crystal & space group & case & experiment & functional & calculated min. direct gap [eV] \\
\hline
orthorhombic Al$_4$Sb$_3$As & Amm2 & +1.6% (001) biaxial strain & - & HSE06 & 0.844 \\
monoclinic GaAl$_2$N$_3$ (gallium aluminum nitride) & Pm & +0.5% axial strain in the [010] direction & GaAl2N3 (alloy, P63mc): band gap = 4.87 eV (film, optical transmittance and reflectance) & HSE06@PBE & 4.317 \\
WMoS$_2$Te$_2$ & - & sheet & - & GLLB-SC & 1.791 \\
hexagonal Sr$_3$ReH$_7$ (strontium rhenium hydride) & P6$_3$/mmc & - & - & PBE0@PBE & 2.656 \\
orthorhombic InAlSbAs & Pmm2 & - & - & GW (G₀W₀@PBE) & 0.630 \\
monoclinic Sn$_4$Se$_5$S$_3$ & Cm & Cm configuration, 50% heteroatomic pairs & - & PBE0@PBE & 2.129 \\
zinc-blende GaAs & F-43m & - & band gap = 1.42 eV (zincblende, 300 K, spectroscopic ellipsometry) & B3PW91 & 1.141 \\
tetragonal Ga$_4$AlN$_5$ (gallium aluminum nitride) & I$\bar{4}$ & - & Al0.2Ga0.8N (alloy, wurtzite, P63mc): band gap = 3.88 eV (film, 295 K, optical transmission) & HSE06@PBE & 3.513 \\
hexagonal In$_2$GaAlO$_6$ (indium gallium aluminum oxide) & P$\bar{6}$m2 & +2.4% axial strain in the [0001] direction & - & HSE06@PBE & 3.657 \\
BaTi2SnO6 & P4/mmm & on the lattice of PbTi2SnO6 & - & HSE06 & 2.501 \\
tetragonal Cs$_2$Cu$_2$TiSe$_4$ (cesium copper titanium selenide) & P4$_2$/mcm & -3% (001) biaxial strain & - & PBEsol & 1.442 \\
hexagonal beryllium selenide & P6$_3$/mmc & - & BeSe (zincblende, F-43m): smallest direct gap = 5.5 eV (direct gap at zone centre) & GW (G₀W₀@LDA) & 3.127 \\
monoclinic SiGe$_2$N$_4$ & P2$_1$/m & +6.75% shear, axes [001] and [010] & - & HSE06@PBE & 4.269 \\
Pb3SnTi2O9 & P4/mmm & - & - & PBE0 & 3.710 \\
GeSi7 & Pm & - & - & HSE06 & 1.003 \\
tetragonal ZnLa$_2$O$_4$ (zinc lanthanum oxide) & I4/mmm & +2.25% shear, axes [110] and [001] & - & PBE & 2.954 \\
In2TeSe & - & sheet & - & r2SCAN & 1.575 \\
tetragonal Zr$_3$GeO$_8$ & I$\bar{4}$2m & +2.4% (001) biaxial strain & - & HSE06@PBE & 5.928 \\
M'-type yttrium tantalate & - & +2% (010) biaxial strain & unstrained YTaO4 (C2/c): band gap = 5.0 eV (transmittance) & HSE06@PBE & 6.250 \\
rhombohedral Zn$_3$S$_2$Se & R3 & - & - & PBE & 1.794 \\
tetragonal MgSn$_3$O$_4$ (magnesium tin oxide) & P4mm & - & - & SCAN & 2.064 \\
CuAu-ordered GaAlN$_2$ & - & - & - & HSE06@PBE & 4.372 \\
tetragonal InGaAs$_2$ (indium gallium arsenide) & P$\bar{4}$m2 & same cell size and shape as InGaP$_2$ & Ga0.5In0.5As (alloy, F-43m): band gap = 0.72 eV (polycrystal, 300 K, direct, n = 5e16 to 2.5e18 cm-3, photoconductivity) & PBEsol & 0.480 \\
orthorhombic lead dihydride & Pnma & - & - & vdW-DF-C09 & 0.844 \\
tetragonal HgInAlTe$_4$ (mercury indium aluminum telluride) & I$\bar{4}$ & - & - & PBE+D3(BJ) & 1.040 \\
rock-salt magnesium sulfide & Fm$\bar{3}$m & - & - & WC & 3.723 \\
LiAsF6 & R-3 & - & - & PBE & 5.016 \\
rutile zinc fluoride & P4$_2$/mnm & +3% [001] uniaxial strain, lateral dimensions fixed & unstrained ZnF2 (P42/mnm): band gap = 7.0 eV & HSE06@PBE & 5.880 \\
monoclinic InGa$_3$Al$_2$N$_6$ (indium gallium aluminum nitride) & Cm & +2% [010] uniaxial strain, lateral dimensions fixed & - & rSCAN & 2.220 \\
orthorhombic Sr$_2$Ca$_2$As$_2$O & Imm2 & - & - & HSE06@PBE & 2.024 \\
cubic copper(I) sulfide & Pn$\bar{3}$m & - & Cu2S (γ (chalcocite), P21/c): smallest direct gap = 1.7 eV (film, 300 K, transmission and reflection) & HSE06 & 2.101 \\
trigonal SiGe & P3m1 & at 3 GPa & - & GW (G₀W₀@PBEsol) & 1.571 \\